monoclinic Sr2ZrMoO6 (P21/c) by r2SCAN+U -> maximum spin moment within an atomic sphere 1.09 Bohr magnetons, energy of the most stable non-altermagnetic spin configuration with respect to the most stable altermagnetic one -21 meV per magnetic atom
orthorhombic CsPu2F7 (Cmmm) by r2SCAN+U -> maximum spin moment within an atomic sphere 4.40 Bohr magnetons
LaFeIn2 (Cmcm) by r2SCAN meta-GGA -> maximum spin moment within an atomic sphere 2.88 Bohr magnetons
monoclinic Y2MgIrO6 (P21/c) by r2SCAN meta-GGA -> maximum spin moment within an atomic sphere 0.46 Bohr magnetons, energy of the most stable non-altermagnetic spin configuration with respect to the most stable altermagnetic one -3.2 meV per magnetic atom
monoclinic CaPdF5 (C2/c) by r2SCAN meta-GGA -> maximum spin moment within an atomic sphere 0.52 Bohr magnetons, avg. spin splitting (VBM − 1 eV to VBM) 0.005 eV, avg. spin splitting (CBM to CBM + 1 eV) 0.004 eV, energy of the most stable non-altermagnetic spin configuration with respect to the most stable altermagnetic one -0.1 meV per magnetic atom
monoclinic ordered TiBr1.5Cl1.5 (Pm) by r2SCAN+U+rVV10 -> maximum spin moment within an atomic sphere 0.75 Bohr magnetons, energy of the most stable non-altermagnetic spin configuration with respect to the most stable altermagnetic one -0.2 meV per magnetic atom
orthorhombic ZrFeAs (Pnma) by r2SCAN meta-GGA -> maximum spin moment within an atomic sphere 2.61 Bohr magnetons, avg. spin splitting (VBM − 1 eV to VBM) 0.086 eV, avg. spin splitting (CBM to CBM + 1 eV) 0.054 eV, maximal spin polarization P of the charge current 6 %, energy of the most stable non-altermagnetic spin configuration with respect to the most stable altermagnetic one 15 meV per magnetic atom
Fe2C2N3H3F5 (C2/c) by r2SCAN meta-GGA -> maximum spin moment within an atomic sphere 3.79 Bohr magnetons, avg. spin splitting (VBM − 1 eV to VBM) 0.088 eV, avg. spin splitting (CBM to CBM + 1 eV) 0.027 eV, maximal spin polarization P of the charge current 100 %, energy of the most stable non-altermagnetic spin configuration with respect to the most stable altermagnetic one 1.2 meV per magnetic atom
monoclinic strontium cobalt tungstate (Sr2CoWO6) (P21/c) by r2SCAN+U -> maximum spin moment within an atomic sphere 2.62 Bohr magnetons, energy of the most stable non-altermagnetic spin configuration with respect to the most stable altermagnetic one -8.2 meV per magnetic atom [experiment: ordered moment = 2.35 μB (powder, for Co, 4 K, neutron diffraction)]
Cu2NpBr6 (P21/c) by r2SCAN+U+rVV10 -> maximum spin moment within an atomic sphere 3.01 Bohr magnetons, energy of the most stable non-altermagnetic spin configuration with respect to the most stable altermagnetic one -0.3 meV per magnetic atom
orthorhombic Sc4AuC2 (Cmcm) by r2SCAN meta-GGA -> maximum spin moment within an atomic sphere 0.18 Bohr magnetons
PdGeF6 (P-31c) by r2SCAN meta-GGA -> maximum spin moment within an atomic sphere 1.48 Bohr magnetons
monoclinic Zr4CoNiAs2 (Pm) by r2SCAN meta-GGA -> maximum spin moment within an atomic sphere 1.11 Bohr magnetons
orthorhombic NiUO4 (Imma) by r2SCAN+U -> maximum spin moment within an atomic sphere 1.69 Bohr magnetons, energy of the most stable non-altermagnetic spin configuration with respect to the most stable altermagnetic one -3.8 meV per magnetic atom
orthorhombic Nb2MnPt3 (Cmmm) by r2SCAN meta-GGA -> maximum spin moment within an atomic sphere 3.61 Bohr magnetons
tetragonal CeGdO2I2 (P4mm) by r2SCAN+rVV10 -> maximum spin moment within an atomic sphere 6.86 Bohr magnetons
orthorhombic ordered Ti7Ta0.5Nb0.5 (Amm2) by r2SCAN meta-GGA -> maximum spin moment within an atomic sphere 0.82 Bohr magnetons
BaCaCuF7 (P21/c) by r2SCAN meta-GGA -> maximum spin moment within an atomic sphere 1.21 Bohr magnetons, energy of the most stable non-altermagnetic spin configuration with respect to the most stable altermagnetic one -2.3 meV per magnetic atom
trigonal Ba3NiSb2O9 (P-3m1) by r2SCAN+U -> maximum spin moment within an atomic sphere 1.73 Bohr magnetons
triclinic RaFe2Cl8 (P-1) by r2SCAN+U+rVV10 -> maximum spin moment within an atomic sphere 3.90 Bohr magnetons
Zr2CoAg (P4/mmm) by r2SCAN meta-GGA -> maximum spin moment within an atomic sphere 1.58 Bohr magnetons
tetragonal ScZr2Mn (I4/mmm) by r2SCAN meta-GGA -> maximum spin moment within an atomic sphere 4.00 Bohr magnetons
monoclinic Rb3LaCe2Se6 (C2/m) by r2SCAN+rVV10 -> maximum spin moment within an atomic sphere 1.02 Bohr magnetons
orthorhombic Gd3InS6 (Pnnm) by r2SCAN meta-GGA -> maximum spin moment within an atomic sphere 6.99 Bohr magnetons, energy of the most stable non-altermagnetic spin configuration with respect to the most stable altermagnetic one -0.5 meV per magnetic atom